First-principles data

crystal	space group	theory	remark	enthalpy of formation [eV/atom]	experimental value
Re-Ag-Al compound Re₂AgAl	P4/mmm	PBEsol	-	0.53	-
tantalum tungsten oxide TaWO₄	Cmmm	PBEsol	-	-2.27	-
tungsten phosphide WP	P6₃mc	PBE	doubtful: it includes the strain energy of another functional's geometry	0.11	-
Hg₄S₂SeTe	P3m1	PBE	-	-0.18	-
magnesium cadmium zinc selenide MgCd₂ZnSe₄	R3m	LAK	doubtful: it includes the strain energy of another functional's geometry	-0.97	-
niobium tantalum oxide NbTaO₄	Pmn2₁	r2SCAN	-	-2.83	-
NbWTi2O8	Pm	RPBE	doubtful: it includes the strain energy of another functional's geometry	-2.59	-
Ag-Ni-Cu-Al compound AgNiCu₂Al₄	Pmmm	PBEsol	doubtful: it includes the strain energy of another functional's geometry	-0.25	-
AgAuBrI	P3m1	PET-MAD-S 1.6+D3(BJ) (machine-learned potential)	-	-0.25	-
aluminum gallium nitride AlGaN₂	R3̄m	MACE-MPA-0 (machine-learned potential)	-	-0.62	-
scandium indium gallium nitride ScInGaN₃	Cm	LDA	doubtful: it includes the strain energy of another functional's geometry	-0.96	-
MgSO4	Pnma	MACE-MPA-0 (machine-learned potential)	-	-2.13	formation enthalpy -1290 kJ/mol (powder, 298.15 K, HCl solution calorimetry by Ko and Daut)